a (11-20)-oriented L11 CuNi surface [R-3m, #166] (3.7 Å thin film) was studied in DFT-LDA, where its density of states within about 0.2 eV of the Fermi energy equals 1.629 states/eV per atom.
Within r2SCAN meta-GGA, a (110)-oriented niobium mononitride surface [I4_1md, #109] (13.4 Å thin film) is found to have an electron affinity (EA) of 2.48 eV.
Within PET-OMat-S (machine-learned potential), CuNi2Ru2 [C2/m, #12] is found to have an atomic volume of 12.3 Å³ per atom.
The (010) surface of Ba3P4 [Fdd2] (9.2 Å film) was studied in DFT (PBE), where its E_surf equals 0.45 J m⁻².
A neutral Al interstitial in Al2S3 [R-3c] (30-atom cell) was studied in optB86b-vdW, where its calculated maximum gap around the Fermi energy equals 1.239 eV and its calculated energy gap between occupied and unoccupied states equals 0.000 eV. Experiment gives undoped Al2S3 (wurtzite) a band gap of 4.1 eV (298 K).
Within DFT (PBEsol), Sc substituting for Zr in HfZrTiN3 [P3m1] (11.1% Sc) is found to have a density of states within about 0.4 eV of the Fermi energy of 0.327 states/eV per atom.
Bi3Fe2NiS8 [R3m, #160] was studied in PW91 (remark: doubtful), where its total magnetic moment per atom equals 0.49 μ_B/atom.
Ge substituting for Si (4-fold site) in γ-Si3N4 [Fd-3m] (1 in 12) was studied in GFN1-xTB (tight binding), where its calculated maximum gap around the Fermi energy equals 3.826 eV and its calculated energy gap between occupied and unoccupied states equals 3.826 eV. In experiments on undoped Si3N4 (Fd-3m), the band gap is 4.85 eV (powder, soft X-ray emission and absorption).
Within PET-OMat-S (machine-learned potential), CuAg7Cd4 [P-3m1] is found to have a highest Γ-point phonon frequency of the simulation cell of 235.3 cm-1.
Al3As3Ga2P2 [Imm2, #44] was studied in PET-OMat-S+D3(BJ) (machine-learned potential) (remark: without LO-TO splitting), where its top zone-centre optical mode equals 436 cm-1.
a (11-20)-oriented Ge2S3Sn surface [P3m1, #156] (3.8 Å thin film) was studied in DFT (PBEsol), where its ionization potential (IP) equals 4.92 eV.
Within DFT-LDA, P substituting for Si (site 1 of 3) in Sn2Pb3Si3 [P3m1] (16.7% P) is found to have a density of states within about 0.4 eV of the Fermi energy of 0.224 states/eV per atom.
1T-titanium ditelluride was studied in DFT-LDA, where its density of states within about 0.2 eV of the Fermi energy equals 0.466 states/eV per atom and its average Fermi velocity equals 4.617 10⁵ m/s.
Within DFT-LDA, tellurium at the sulfur position in GaIn3SSe3 [P3m1, #156] (substituted fraction x = 1/4) (remark: doubtful: it includes the strain energy of another functional's geometry) is found to have a substitution energy of 0.80 eV.
a (11-20)-oriented GdInN2 surface [R-3m, #166] (3.5 Å thin film) was studied in DFT (PBE), where its total magnetic moment per atom equals 1.75 μ_B/atom.
A (110) slab of rutile (titania) (9.7 Å thin film) was studied in DFT-LDA, where its ionization potential (IP) equals 7.74 eV. Experiment gives it an ionisation energy of 8 eV ((110) face).
a (100)-oriented orthorhombic calcium zirconium oxide surface [Pnma, #62] (8.7 Å thin film) was studied in SevenNet-0 (machine-learned potential), where its E_surf equals 1.10 J m⁻².
Within DFT (PBEsol), copper gallium disulfide [P3m1, #156] is found to have an atomic volume of 18.5 Å³ per atom. Experimentally, CuGaS2 (I-42d) has a volume of 18.75 Å³/atom (diffraction).
Al5GaP6 [Pm, #6] was studied in DFT (PBEsol), where its unit-cell edge length a equals 6.697 Å, its b-axis length equals 3.866 Å and its c-axis lattice parameter equals 9.462 Å.
GeMoSi [I4mm, #107] was studied in PET-OMAD-S (machine-learned potential), where its ΔE_f equals -0.40 eV per atom.
Within DFT (PBEsol), a neutral missing phosphorus atom (site 2 of 5) in a sheet of AsGe5P5Si (supercell of 36 atoms) (remark: doubtful) is found to have a vacuum work function of 4.88 eV.
Within HSE06 hybrid DFT, a (11-20)-oriented Al3AsP2 surface [P3m1, #156] (9.9 Å thin film) is found to have a calculated minimum direct band gap of 1.761 eV.
Sodium at the barium position in CaC2-type barium peroxide (substituted fraction x = 1/8) was studied in DFT (PBEsol), where its unit-cell edge length a equals 3.770 Å, its c-axis lattice parameter equals 6.700 Å, its mean dopant–neighbour distance over the 10 closest atoms equals 2.707 Å and its relative variation of the volume per atom equals -0.930 %.
Within HSE06@PBE, a thin film exposing the (10-10) face of zinc telluride (~7 Å thick, outermost Te replaced by Se) is found to have an electron affinity (EA) of 3.49 eV.
Within r2SCAN+rVV10, a (110)-oriented Cu4OSe surface [P-43m, #215] (6.6 Å thin film) is found to have an E_surf of 0.60 J m⁻².
N substituting for C (next to 1 Si and 3 Ti) in TiSiC2 [R3m] (6.25% N) was studied in DFT (PBEsol) (remark: doubtful), where its net spin magnetization integrated over the cell equals 0.363 μ_B and its max. atomic spin moment m_s equals 0.031 μ_B.
Within r2SCAN+rVV10, a (100)-oriented IrRe3 surface [I4/mmm, #139] (7.7 Å thin film) is found to have a density of states within about 0.2 eV of the Fermi energy of 0.939 states/eV per atom.
Within PET-OMat-S (machine-learned potential), Al3AsIn2P4 [Imm2, #44] is found to have a lowest q = 0 optical phonon frequency ν_opt (minus sign if imaginary) of 60.42 cm-1.
Within DFT-LDA, tin at the gallium position (site 2 of 2) in AlAs4Ga2In [P1, #1] (substituted fraction x = 1/8) is found to have a unit-cell edge length a of 4.070 Å, a b-axis length of 7.064 Å, a c-axis lattice parameter of 7.076 Å, a mean dopant–neighbour distance over the 4 closest atoms of 2.608 Å and a relative variation of the volume per atom of 2.289 %.
C3Ta2Zr [P-3m1, #164] was studied in DFT (PBEsol), where its atomic volume equals 11.5 Å³ per atom.
A neutral Ti-on-Hf antisite in Hf2TiC3 [P-3m1] (24-atom cell) was studied in DFT (PBE), where its density of states within about 0.4 eV of the Fermi energy equals 0.156 states/eV per atom.
A two-dimensional (2D) nanosheet of GaInSe2 [P3m1, #156] (layer number N = 1) was studied in HSE06@PBE, where its calculated minimum direct band gap equals 2.454 eV.